Calculated properties

formula; symmetry; method; volume [Å³/atom]; lab value
RbK2GdV2O8; P-3m1; r2SCAN; 16.9; volume = 17.03 Å³/atom (diffraction)
rock-salt lead selenide; -; r²SCAN+rVV10; 28.9; volume = 28.71 Å³/atom (diffraction)
TlAsO2; C2/c; r²SCAN+rVV10; 18.6; -
Os2GaB; Amm2; r2SCAN; 12.1; -
LiLaSn; F-43m; PBE; 32.5; -
Ag2ZnBr4; Fd-3m; PBEsol; 25.5; -
YOBr; P4/nmm; r²SCAN+D4; 20.5; -
Rh6SiAsP; Imm2; r2SCAN; 14.6; -
TlMo6S8; R-3; r2SCAN; 19.6; -
HoOsSi; Pnma; r2SCAN; 17.6; -
NiZnP; Pnma; r2SCAN; 12.9; -
K2CdGeO4; I-4; r2SCAN; 16.6; -
CuGaI2; P-3m1; HSE06+D3; 31.3; -
YBi(PO4)2; I-4m2; r2SCAN; 12.5; -
LaIrGe; P4/nmm; r²SCAN+rVV10; 21.8; -
AcCuPb; P63/mmc; r2SCAN; 28.2; -